At the PBEsol level, In3BAs4 in No. 166 (external pressure of 6 GPa) shows an a of 3.614 Å, a c-axis length of 39.45 Å, a volumetric mass density of 7.311 g/cc, an average nearest-neighbor distance of 2.592 Å and a mean distance between the As site and its first-shell neighbors of 2.609 Å. In experiments on BaSi7P10 (P1), a = 6.154, b = 8.042, c = 8.14 Å (single crystal, single-crystal X-ray diffraction, on the paper's own axes). According to HSE06, BaSi7P10 in No. 1 ((001) biaxial strain, ε = +0.8%) has an a of 6.243 Å, a b-axis length of 8.190 Å, a c-axis length of 8.154 Å, a volumetric mass density of 2.868 g/cc, an average nearest-neighbor distance of 2.294 Å and a min. P–1NN distance of 2.190 Å. At the r2SCAN level, VWZn in No. 156 ((11-20) biaxial strain, ε = +2%) shows an a of 4.452 Å, a c-axis length of 2.619 Å, a volumetric mass density of 11.29 g/cc, an average nearest-neighbor distance of 2.619 Å, a min. Zn–1NN distance of 2.619 Å and a d_max from Zn to its first coordination shell of 3.146 Å. At the PBEsol level, Cr5Ir in No. 123 (external pressure of 2 GPa) shows an a of 2.810 Å, a c-axis length of 8.812 Å, a volumetric mass density of 10.79 g/cc, an average nearest-neighbor distance of 2.432 Å, a min. Cr–1NN distance of 2.391 Å and a d_max from Cr to its first coordination shell of 2.810 Å. According to r2SCAN, Mn3AuN in No. 115 ((110) biaxial strain, ε = -3%) has an a of 4.067 Å, a c-axis length of 3.846 Å, a volumetric mass density of 9.823 g/cc, an average nearest-neighbor distance of 2.134 Å, a min. Au–1NN distance of 2.757 Å and a d_max from Au to its first coordination shell of 2.955 Å. At the PBEsol level, Ba3ZrTi2O9 in No. 38 ((001) biaxial strain, ε = +0.5%) shows an a of 4.083 Å, a b-axis length of 5.736 Å, a c-axis length of 17.06 Å, a volumetric mass density of 6.175 g/cc, an average nearest-neighbor distance of 2.146 Å and a min. Ti–1NN distance of 1.935 Å. According to HSE06, Cs2GeCl5Br in No. 107 (under uniaxial strain of +1.5% in the [001] direction) has an a of 7.490 Å, a c-axis length of 10.63 Å, a volumetric mass density of 3.316 g/cc, an average nearest-neighbor distance of 2.646 Å, a min. Cl–1NN distance of 2.299 Å and a d_max from Cl to its first coordination shell of 2.305 Å. When La3Cu3Sb4 (I-43d) is measured, a = 9.83 Å. At the PBEsol level, La3Cu3Sb4 in I-43d shows an a of 9.747 Å, a volumetric mass density of 7.850 g/cc, an average nearest-neighbor distance of 2.793 Å, a min. Cu–1NN distance of 2.711 Å and a d_max from Cu to its first coordination shell of 2.984 Å. At the PBEsol level, MnNi6Ga in P4/mmm shows an a of 3.526 Å, a c-axis length of 6.987 Å, a volumetric mass density of 9.113 g/cc, an average nearest-neighbor distance of 2.477 Å, a min. Ni–1NN distance of 2.472 Å and a d_max from Ni to its first coordination shell of 2.493 Å. According to r2SCAN+rVV10, CdSnSSe in No. 186 has an a of 4.147 Å, a c-axis length of 15.66 Å, a volumetric mass density of 4.874 g/cc and an average nearest-neighbor distance of 2.602 Å. Measurements on unstrained Nb3Ge (A15, Pm-3n) find a = 5.133 Å. Measurements on unstrained Nb3Ge (β-W type, Pm-3n) find a density of 8.47 g/cm³ (X-ray density). According to r2SCAN, A15 Nb3Ge in No. 223 ((111) biaxial strain, ε = -0.5%) has an a of 5.141 Å, a volumetric mass density of 8.588 g/cc and an average nearest-neighbor distance of 2.645 Å. According to r2SCAN, WS3 in No. 221 (under uniaxial strain of +0.5% in the [111] direction) (remark: doubtful: the k-mesh, or the interpolation on it, may be too coarse) has an a of 4.668 Å, a volumetric mass density of 4.571 g/cc, an average nearest-neighbor distance of 2.334 Å, a min. S–1NN distance of 2.334 Å, a d_max from S to its first coordination shell of 2.334 Å and a mean transverse normal strain of -0.184 %. At the r2SCAN level, Li3SbS4 in No. 139 (external pressure of 6 GPa) shows an a of 5.078 Å, a c-axis length of 9.916 Å, a volumetric mass density of 3.517 g/cc, an average nearest-neighbor distance of 2.453 Å, a min. Li–1NN distance of 2.479 Å and a d_max from Li to its first coordination shell of 2.567 Å. According to PBEsol, ScNbMnFe in No. 131 ((001) biaxial strain, ε = +4.5%) has an a of 4.507 Å, a c-axis length of 5.902 Å, a volumetric mass density of 6.889 g/cc, an average nearest-neighbor distance of 2.693 Å, a min. Mn–1NN distance of 2.693 Å and a d_max from Mn to its first coordination shell of 2.693 Å. At the r2SCAN level, Sc2NiGa2 in No. 38 shows an a of 3.227 Å, a b-axis length of 4.159 Å, a c-axis length of 12.74 Å, a volumetric mass density of 5.593 g/cc and an average nearest-neighbor distance of 2.563 Å. At the PBEsol level, MgSn2HgSe4 in No. 10 shows an a of 7.011 Å, a b-axis length of 4.079 Å, a c-axis length of 7.185 Å, a volumetric mass density of 6.708 g/cc, an average nearest-neighbor distance of 2.833 Å and a conventional-cell β of 110.4 deg. When MgTiO3 (LiNbO3-type, R3c) is measured, a = 5.077, c = 13.716 Å (quenched from 21 GPa and 1600 °C, measured at ambient pressure, powder X-ray diffraction). When unstrained MgTiO3 (R-3) is measured, the density is 4 g/cm³. According to HSE06, LiNbO3-type MgTiO3 in No. 161 (under uniaxial strain of +1.5% in the [1-100] direction) has an a of 5.110 Å, a c-axis length of 13.66 Å, a volumetric mass density of 3.916 g/cc, an average nearest-neighbor distance of 1.882 Å, a min. Mg–1NN distance of 2.042 Å and a d_max from Mg to its first coordination shell of 2.159 Å. At the r2SCAN level, BeHgZnS3 in No. 44 shows an a of 3.741 Å, a b-axis length of 3.752 Å, a c-axis length of 16.77 Å, a volumetric mass density of 5.237 g/cc and an average nearest-neighbor distance of 2.280 Å. According to r2SCAN, In4SeS in No. 166 (external pressure of 2 GPa) has an a of 3.934 Å, a c-axis length of 67.48 Å, a volumetric mass density of 6.282 g/cc, an average nearest-neighbor distance of 2.835 Å, a min. In–1NN distance of 2.743 Å and a d_max from In to its first coordination shell of 3.180 Å. At the r2SCAN level, Ti2ZnN in P63/mmc shows an a of 3.004 Å, a c-axis length of 13.32 Å, a volumetric mass density of 5.588 g/cc and an average nearest-neighbor distance of 2.252 Å. At the PBEsol level, IrCo5Ag2 in Amm2 (+1% uniaxial strain along [001]) shows an a of 4.195 Å, a b-axis length of 5.389 Å, a c-axis length of 8.968 Å, a volumetric mass density of 11.51 g/cc, an average nearest-neighbor distance of 2.474 Å and a min. Co–1NN distance of 2.389 Å. At the HSE06 level, K2PbCd2Te4 in No. 12 shows an a of 17.29 Å, a b-axis length of 4.629 Å, a c-axis length of 8.643 Å, a volumetric mass density of 5.207 g/cc, an average nearest-neighbor distance of 3.050 Å and a conventional-cell β of 109.7 deg. At the PBEsol level, AgCo4Ni3 in No. 156 ((0001) biaxial strain, ε = -2.25%) shows an a of 2.464 Å, a c-axis length of 16.58 Å, a volumetric mass density of 9.897 g/cc, an average nearest-neighbor distance of 2.439 Å, a min. Ag–1NN distance of 2.464 Å and a d_max from Ag to its first coordination shell of 2.740 Å. At the HSE06 level, BaAg2SiO3Se in No. 35 ((100) biaxial strain, ε = +1%) shows an a of 7.887 Å, a b-axis length of 9.455 Å, a c-axis length of 7.942 Å, a volumetric mass density of 5.699 g/cc, an average nearest-neighbor distance of 2.040 Å and a min. Ba–1NN distance of 2.648 Å. At the PBEsol level, Co7Al2 in No. 164 (ferromagnetically ordered) shows an a of 3.947 Å, a c-axis length of 7.283 Å, a volumetric mass density of 7.884 g/cc and an average nearest-neighbor distance of 2.407 Å. At the HSE06 level, In4AlP3Sb2 in Imm2 (at 8 GPa) shows an a of 4.139 Å, a b-axis length of 4.168 Å, a c-axis length of 29.21 Å, a volumetric mass density of 5.422 g/cc, an average nearest-neighbor distance of 2.509 Å and a min. P–1NN distance of 2.366 Å. At the r2SCAN+rVV10 level, HfSn2S6 in P-31m shows an a of 6.340 Å, a c-axis length of 5.975 Å, a volumetric mass density of 4.857 g/cc and an average nearest-neighbor distance of 2.566 Å. According to r2SCAN+rVV10, Ti2SnPtS8 in No. 156 has an a of 3.516 Å, a c-axis length of 22.73 Å, a volumetric mass density of 4.544 g/cc, an average nearest-neighbor distance of 2.452 Å, a min. Pt–1NN distance of 2.382 Å and a d_max from Pt to its first coordination shell of 2.384 Å. According to r2SCAN+D3(BJ), TaSn3SSe7 in No. 156 has an a of 3.724 Å, a c-axis length of 24.77 Å, a volumetric mass density of 6.263 g/cc and an average nearest-neighbor distance of 2.657 Å. At the r2SCAN level, In3Ga3N3PAs2 in No. 1 (external pressure of 3 GPa) shows an a of 6.200 Å, a b-axis length of 6.347 Å, a c-axis length of 6.351 Å, a volumetric mass density of 5.954 g/cc, an average nearest-neighbor distance of 2.151 Å and a min. N–1NN distance of 1.939 Å. In the lab, Ge (Fd-3m) shows a density of 5.36 g/cm³ (298 K). In the lab, Ge (P63/mmc) shows a = 3.986, c = 6.577 Å (nanostructure, synchrotron X-ray diffraction). At the r2SCAN level, hexagonal-diamond Ge shows an a of 3.995 Å, a c-axis length of 6.597 Å, a volumetric mass density of 5.290 g/cc, an average nearest-neighbor distance of 2.452 Å, a min. Ge–1NN distance of 2.452 Å and a d_max from Ge to its first coordination shell of 2.468 Å. As measured, LaAgTiO4 (P4/nmm) at ambient pressure has a = 3.747, c = 13.275 Å (diffraction). According to HSE06, LaAgTiO4 in No. 129 (external pressure of 12 GPa) has an a of 3.645 Å, a c-axis length of 12.98 Å, a volumetric mass density of 6.905 g/cc, an average nearest-neighbor distance of 2.029 Å, a min. La–1NN distance of 2.342 Å and a d_max from La to its first coordination shell of 2.622 Å.